{"compound": "La4AgPdSn8", "space_group": "Cm", "method": "vdW-DF-cx", "calculated band-gap energy [eV]": 0.00}
{"compound": "AgAlSe2 (silver aluminium selenide)", "space_group": "No. 43", "measured": "AgAlSe2 (I-42d): band gap 2.55 eV", "method": "hybrid DFT (HSE06)", "calculated band-gap energy [eV]": 2.33}